DFT results

Crystal & Space group & Case & observed & Method & Result \\
\hline
Al₂NiFe & P4/mmm, No. 123 & constrained to the FePdAl₂ lattice & - & TPSS & theoretical energy gap 0.00 eV \\
RuPbTeO₆ & P312, No. 149 & +2% (0001) biaxial strain, out-of-plane dimension fixed & - & HISS & maximum site-projected spin moment 1.403 μB; energy relative to the unstrained structure 13.24 meV/atom; average in-plane stress (tensile positive) 7.247 GPa \\
Ge3Sn4 & R3m & - & - & optB88-vdW & electronic density of states near the Fermi level (within about 0.4 eV) 0.115 states/eV per atom \\
wurtzite InP & P63mc & -1.6% biaxial strain in the (11-20) plane & InP (P63mc): band gap = 1.42 eV (nanostructure, 300 K, photoluminescence) & DFT (LDA) & theoretical energy gap 0.49 eV \\